Calculated properties

crystal	symmetry	system	theory	remark	average volume per atom [Å³/atom]	experiment
Ga$_{4}$S$_{3}$Te$_{3}$	No. 71	-	DFT-LDA	-	21.0	-
HfSi5N8	Pm	-	DFT (PBEsol)	-	11.4	-
Bi$_{2}$PbHg	No. 123	-	DFT-LDA	-	27.8	-
Ti2S3Se	P3m1	-	rev-vdW-DF2	-	20.0	-
Cu$_{2}$Pt	No. 164	-	DFT (PBEsol)	-	12.8	-
Rb2LiOs2O6	R-3, rhombohedral	-	SevenNet-l3i5 (machine-learned potential)	-	15.2	-
ZrSc$_{2}$BaO$_{6}$	No. 155	-	r2SCAN meta-GGA	-	13.2	-
HCrSe2	Cmcm	-	DFT-LDA	-	17.7	-
CaMg$_{4}$O$_{5}$	No. 71	-	PBE+D3	-	10.3	-
PbBa$_{2}$P$_{2}$	No. 115	-	DFT (PBE)	-	34.0	-
In4S2SeTe	P3m1, no. 156	under biaxial strain of +1% in the (0001) plane	PBE+D3(BJ)	-	29.7	-
GaCsS$_{2}$-mC16	-	under biaxial strain of -1.2% in the (001) plane	PET-OMAD-S (machine-learned potential)	-	29.6	unstrained GaCsS2 (C2/c): volume = 30.83 Å³/atom (diffraction)
ZrHf	No. 187	under biaxial strain of +3% in the (0001) plane	DFT (PBEsol)	-	22.8	-
Ba2LaCu3O7	Pmmm	-	PET-MAD-S 1.6 (machine-learned potential)	-	13.7	-
CoCu3	Cmmm	+1% uniaxial strain along [100]	DFT (PBEsol)	-	11.2	-
Ga	Cmce	-0.5% biaxial strain in the (100) plane	DFT (PBEsol)	doubtful: the k-mesh, or the interpolation on it, may be too coarse	19.3	unstrained Ga (Cmce): volume = 19.59 Å³/atom (diffraction)